First-principles data

Task: estimate the PET-OMAD-S (machine-learned potential) result for Pd5Cd (P2/m).
Answer: volume 15.1 Å³/atom

Task: estimate the r²SCAN result for AuGaSe2 (P42/m, #84).
Answer: volume 30.8 Å³/atom

Q: What does MS0 give for Sn6SiO8 (F-43m, #216)?
A: The volume is 18.1 Å³/atom.
Experimentally, Sn6SiO8 (P63mc) has a volume of 18.77 Å³/atom (diffraction).

Q: What does r²SCAN+D4 give for BiSbSTeSe (Cm, #8) ((100) in-plane biaxial strain of +2%)?
A: The volume is 30.3 Å³/atom.

Q: What does PET-OMAD-S (machine-learned potential) give for SnCuS2 (Pmna, #53)?
A: The volume is 19.4 Å³/atom.

Task: estimate the PET-OMat-S (machine-learned potential) result for In3Ga2N5 (R3m, #160).
Answer: volume 14.4 Å³/atom

Task: estimate the SevenNet-0 (machine-learned potential) result for Ag3CuNi2Sn2 (Amm2, #38).
Answer: volume 16.4 Å³/atom

Task: estimate the HSE06 result for HfV4W (F-43m).
Answer: volume 14.8 Å³/atom